* ordered Mg0.25Hg0.5Zn0.25Te [No. 25], under uniaxial strain of -1% in the [001] direction: HSE06 effective mass of electrons 0.08 m_0
* MgHg2SSe2 [No. 156]: PBEsol+D3(BJ) (remark: doubtful: it includes the strain energy of another functional's geometry) E_form -0.52 eV per atom
* Pb6STe5 [No. 12]: MACE-MPA-0 (machine-learned potential) Voigt–Reuss–Hill shear modulus 20.84 GPa, modulus of elasticity (Hill average) 53.05 GPa, Poisson's ratio (Hill) 0.273, aggregate compressional wave velocity V_P 2.926 km s⁻¹, v_t (polycrystal) 1.636 km s⁻¹, Debye temperature derived from elastic moduli 167.3 K
* NbI5 (niobium pentaiodide) [No. 2], under 4 GPa pressure: r2SCAN+D3(BJ) atomic volume 32.8 Å3/atom; vs measured: NbI5 (P-1) at ambient pressure: volume = 37.95 Å³/atom (diffraction)
* Y4P3Bi [No. 221]: PBEsol reflectance R at λ = 589 nm 37.59 %, refractive index at a wavelength of 589 nm 3.145, absorption index k at 589 nm 1.724, refractive index at a wavelength of 193 nm 1.586, absorption index k at 193 nm 2.160
* Ti2Rh2ZnCu [No. 12]: r2SCAN reflectance R at λ = 589 nm 49.94 %, absorption index k at 589 nm 2.765, refractive index at a wavelength of 193 nm 0.927, absorption index k at 193 nm 2.177
* L12 FePt3, under uniaxial strain of -0.8% in the [111] direction: PBEsol (remark: not the ground state) atomic volume 14.3 Å3/atom; vs measured: unstrained FePt3 (Pm-3m): volume = 14.42 Å³/atom (diffraction)
* CaVI4 [No. 10]: LDA calculated band gap E_g 0.68 eV
* La4InSbSe2 [P2/m]: PBEsol mean In-site bond distance (CN = 6) 3.202 Å
* ordered NiTe0.5Se1.5 [No. 166]: r2SCAN+D3(BJ) calculated band gap E_g 0.00 eV
* MnTaMoIr [No. 216]: r2SCAN (remark: doubtful) net magnetization 0.76 μ_B/atom
* ZnPb3S3Se [No. 47]: r2SCAN crystal density 7.171 g/cm^3, mean NN distance 2.782 Å, a 4.013 Å, unit-cell edge length b 5.920 Å, c 8.404 Å, mean Zn-site bond distance (CN = 6) 2.750 Å